Calculations on CsAgRuBr5Cl in P1 with DFT (PBEsol) yield a V/N of 34.9 Å^3/atom.

With DFT (PBEsol), we obtain for rock-salt aluminum phosphide in Fm-3m, No. 225 a V/N of 15.9 Å^3/atom.

With PET-MAD-S 1.6 (machine-learned potential), we obtain for RbLiHgF6 in P312, No. 149 a V/N of 17.4 Å^3/atom.

With DFT (PBEsol), we obtain for orthorhombic bismuth ferrite (remark: not the ground state; doubtful) a V/N of 11.4 Å^3/atom. As measured, BiFeO3 (R3c) has a volume of 12.40 Å³/atom (10 K, diffraction).

With PET-OMat-S (machine-learned potential), we obtain for SrInAlTe4 in P4/nbm, No. 125 a V/N of 36.3 Å^3/atom.

With r2SCAN meta-GGA, we obtain for CdHgZn2Se4 in Pm a V/N of 25.8 Å^3/atom.

Calculations on Ir2Si in Fm-3m, No. 225 with PET-OMAD-S (machine-learned potential) yield a V/N of 14.5 Å^3/atom.

Calculations on SrSnF6 in Immm with DFT (PBEsol) yield a V/N of 20.9 Å^3/atom.